First-principles data

We ran revPBE on ordered Si0.5Ge0.25Sn0.25 in P-4m2 and found that its lowest Γ-point phonon frequency excluding acoustic modes (imaginary reported as negative) is 80.78 cm^-1. We ran DFT (PBE) on 2H-CuGaO2 and found that its elastic stiffness coefficient c33 is 446.2 GPa, its elastic stiffness coefficient c44 is 30.94 GPa, its Hill-averaged Poisson ratio is 0.326, its aggregate compressional wave velocity VP is 6.150 km s⁻¹, its transverse sound velocity vt of the polycrystalline aggregate is 3.122 km s⁻¹ and its Debye temperature from elastic constants is 463.2 K. When CoNi2Si6 in P-3m1 (+2.4% uniaxial strain along [0001]) is calculated with DFT (PBEsol), the ⟨ε⊥⟩ is -0.562 %. When ordered In0.5Ga0.5P0.75Sb0.25 in Amm2 (+3% biaxial strain in the (010) plane) is calculated with PBEsol+D3, the strain energy is 17.43 meV/atom and the mean in-plane normal stress in the tension-positive convention is 3.642 GPa. We ran AM05 on CaTiO3 in P4mm and found that its cell volume per atom is 12 Å3/atom. Experimentally, CaTiO3 (Pnma) has a volume of 11.18 Å³/atom (diffraction). When CoTi2O4 in Fd-3m is calculated with MS2, the electronic density of states near the Fermi level (within about 0.4 eV) is 0.413 states/eV per atom, the spin polarisation of the electronic states near the Fermi level is -85.64 % and the maximum atom-resolved spin moment is 2.453 μ_B. When ordered W0.25Mo0.75Te2 in P-6m2 is calculated with DFT (LDA) (remark: doubtful), the directionally averaged hole effective mass (harmonic mean) is 1.596 m₀. When VSnS4 in P3m1 (-2.25% biaxial strain in the (0001) plane) is calculated with hybrid DFT (HSE06), the magnetization M is 0.2 μB/atom. When CuSbOS in R3m (at 2 GPa) is calculated with DFT (PBE), the computed lowest direct bandgap is 1.477 eV. When SrFe2OS2 in Pmmn is calculated with DFT (PBEsol), the computed electronic band gap is 0.0 eV. We ran DFT (PBEsol) on ordered Ge1.5Si1.5N4 in Pm and found that its directionally averaged hole effective mass (harmonic mean) is 1.205 m₀. We ran PET-OMAD-S+D3(BJ) (machine-learned potential) on ordered Sc0.6In0.4N in R-3m (+2% uniaxial strain along [0001]) and found that its cell volume per atom is 12 Å3/atom. We ran Tersoff (force field) on GeSi2 in P-3m1 (+1.2% biaxial strain in the (0001) plane) and found that its lowest Γ-point phonon frequency excluding acoustic modes (imaginary reported as negative) is 110.3 cm^-1. We ran MS2 on ordered Ta0.5Nb0.5Sb in P1 (Imm2 order) and found that its computed electronic band gap is 0.0 eV. We ran DFT (LDA) on ordered Zr0.5Ti0.5O2 in Cmmm (+1.2% biaxial strain in the (001) plane) and found that its strain energy is 3.490 meV/atom and its mean in-plane normal stress in the tension-positive convention is 4.401 GPa. We ran DFT (r2SCAN) on a nanosheet of TaWS4 and found that its work function φ is 6.0 eV. We ran DFT (PBEsol) on Au2AgSn in Amm2 (remark: without LO-TO splitting) and found that its ω_max(Γ) is 163 cm^-1. When HgBe3S2Se2 in Pmm2 is calculated with DFT (r2SCAN), the computed electronic band gap is 1.8 eV. We ran GFN1-xTB (tight binding) on W2MoReS8 in P3m1 (+1.5% shear strain between [1-100] and [0001]) (remark: doubtful: it relaxed to a cell whose proportions differ from the given one's by over 8%) and found that its electronic density of states near the Fermi level (within about 0.4 eV) is 0.239 states/eV per atom, its strain energy is 0.098 meV/atom and its shearing stress (τ) is 0.122 GPa. We ran DFT (LDA) on CO2 in P42/mnm (remark: without LO-TO splitting) and found that its ω_max(Γ) is 1150 cm^-1. As measured, CO2 (alpha-CO2 (cubic), Pa-3) has a highest zone-centre phonon of 2344 cm⁻¹ (film, 65 K, infrared transmission spectroscopy). We ran DFT (LDA) on ordered Cu3CrO4Br0.5Cl0.5 in P4mm and found that its electronic density of states near the Fermi level (within about 0.4 eV) is 0.363 states/eV per atom. When SnWSe4 in P2/m (at 2 GPa) is calculated with rev-vdW-DF2, the longest Sn–X distance (X = first-shell neighbor) is 2.793 Å and the relative volume variation is -4.711 %. When Y2Sc3N5 in R-3m (-2.25% biaxial strain in the (10-10) plane, other dimensions held) is calculated with DFT (PBEsol), the strain energy is 20.35 meV/atom and the mean in-plane normal stress in the tension-positive convention is -12.02 GPa. We ran optB88-vdW on Ti2PbCN2 in P3m1 and found that its cell volume per atom is 13 Å3/atom. When κ-Fe3AlC in Pm-3m is calculated with DFT (r2SCAN) (remark: doubtful), the lowest Γ-point phonon frequency excluding acoustic modes (imaginary reported as negative) is 198.9 cm^-1. When PbSiGe2 in F-43m is calculated with PET-OMAD-S (machine-learned potential), the cell volume per atom is 26 Å3/atom. We ran DFT (r2SCAN) on ordered MgBr1.5I0.5 in P3m1 and found that its directionally averaged hole effective mass (harmonic mean) is 0.599 m₀. We ran WC on ordered W0.5Mo0.5S1.75Se0.25 in Pm (remark: doubtful: it includes the strain energy of another functional's geometry) and found that its formation energy from the elements is -1.0 eV per atom. We ran PET-OMat-S (machine-learned potential) on Ni2Cu3Al in Pm (-1.2% biaxial strain in the (001) plane) and found that its strain energy is 3.297 meV/atom and its mean in-plane normal stress in the tension-positive convention is -3.812 GPa. We ran DFT (PBE) on WP2 in C2/m (at 4.5 GPa) and found that its electronic density of states near the Fermi level (within about 0.2 eV) is 0.277 states/eV per atom. We ran MACE-MPA-0 (machine-learned potential) on AgMgAsS3 in Cc and found that its formation energy from the elements is -0.5 eV per atom. We ran DFT (PBEsol) on SrFeNO2 in P4/mmm and found that its cell volume per atom is 11 Å3/atom.